Calculated properties

Formula & Symmetry & Case & Theory & Volume [Å³ per atom] & experiment \\
\hline
AlScO3 (aluminum scandium oxide) & P21/m & - & DFT (PBEsol) & 10.6 & AlScO3 (Pnma): volume 9.30 Å³/atom (diffraction) \\
SnMg2SiN4 & I-42m & at 5 GPa & PET-OMAD-S (machine-learned potential) & 11.8 & - \\
intermetallic LaPd2Sn & R-3m & - & PET-OMat-S (machine-learned potential) & 22.8 & - \\
NbTaSi2C4 & P3m1 & -1.6% uniaxial strain along [11-20] & DFT (PBEsol) & 12.1 & - \\
Hg2Zn3CdS5Se & Cm & +1.2% biaxial strain in the (001) plane & DFT (PBEsol) & 22.8 & - \\
Pb3S4 (lead sulfide) & Pbam & - & DFT (r2SCAN) & 27.1 & - \\
TiMo5 & P-1 & - & DFT (r2SCAN) & 15.6 & - \\
Ta2NbV2N5 (tantalum niobium vanadium nitride) & P3m1 & - & r2SCAN+SOC & 9.9 & - \\
intermetallic Ni4In7Sn & P-43m & - & hybrid DFT (HSE06) & 19.6 & - \\
BeHgCdTe3 (beryllium mercury cadmium telluride) & Imm2 & - & DFT (PBEsol) & 29.8 & - \\
In3Ga2AlSb6 (indium gallium aluminum antimonide) & C222 & - & DFT (r2SCAN) & 32.0 & - \\
ordered Sn0.5Ge0.5O2 & I-4m2 & -2.4% biaxial strain in the (001) plane & DFT (r2SCAN) & 11.8 & - \\
ordered Sn0.2Ge0.7Si0.1 & Imm2 & - & PET-OMAD-S (machine-learned potential) & 24.7 & - \\
Sn6STe5 & P-3m1 & - & r2SCAN+rVV10+SOC & 30.3 & - \\
NiZnGe & Imma & - & PET-OMat-S (machine-learned potential) & 15.4 & - \\
intermetallic Y2Ir2In & Immm & - & hybrid DFT (HSE06) & 21.3 & - \\